monoclinic tungsten dioxide (P2<sub>1</sub>/c, no. 14) | PBE+U | atomic volume: 12.1 Å³ per atom; vs experiment: volume = 11.09 Å³/atom (diffraction)
LuNiSi<sub>3</sub> (Cmmm, no. 65) | BEEF-vdW | atomic volume: 15.9 Å³ per atom
lutetium manganite (P6<sub>3</sub>cm, no. 185) | HSE06 | atomic volume: 11.9 Å³ per atom; vs experiment: volume = 11.96 Å³/atom (293 K, diffraction)
TeI4 (I41/amd) | r2SCAN-L | atomic volume: 45.4 Å³ per atom
B2 ruthenium aluminide (Pm-3m, no. 221) | HSEsol | atomic volume: 12.9 Å³ per atom; vs experiment: volume = 13.39 Å³/atom (diffraction)
YbPO4 (I41/amd) | LDA | atomic volume: 11.2 Å³ per atom; vs experiment: volume = 11.52 Å³/atom (diffraction)
YRh2 (Fd-3m) | r2SCAN+D3 | atomic volume: 17.3 Å³ per atom; vs experiment: volume = 17.56 Å³/atom (diffraction)
alpha-manganese molybdate | HSE06 | atomic volume: 14.4 Å³ per atom; vs experiment: volume = 14.23 Å³/atom (diffraction)
CdCl2-type nickel(II) chloride (R-3m, no. 166) | PBE | atomic volume: 23.5 Å³ per atom; vs experiment: volume = 20.31 Å³/atom (diffraction)
Ba<sub>5</sub>Nb<sub>4</sub>O<sub>15</sub> (P-3m1, no. 164) | HSE06 | atomic volume: 14.3 Å³ per atom; vs experiment: volume = 14.28 Å³/atom (298 K, diffraction)
calcite calcium carbonate (R-3c, no. 167) | r2SCAN | atomic volume: 12.2 Å³ per atom; vs experiment: volume = 12.20 Å³/atom (diffraction)
rock-salt europium monoxide | revPBE+D3 | atomic volume: 15.8 Å³ per atom; vs experiment: volume = 17.01 Å³/atom (diffraction)
Rb<sub>2</sub>Cu<sub>2</sub>TiS<sub>4</sub> (P4<sub>2</sub>/mcm, no. 132) | vdW-DF3-opt2 | atomic volume: 22.5 Å³ per atom; vs experiment: volume = 22.95 Å³/atom (153 K, diffraction)
Co2MnGe (Fm-3m) | RPBE | atomic volume: 12.1 Å³ per atom
YAG (YAG) (Ia-3d, no. 230) | r2SCAN | atomic volume: 10.8 Å³ per atom; vs experiment: volume = 10.77 Å³/atom (293 K, diffraction)
otavite (CdCO3) (R-3c) | PBEsol | atomic volume: 11.4 Å³ per atom; vs experiment: volume = 11.39 Å³/atom (diffraction)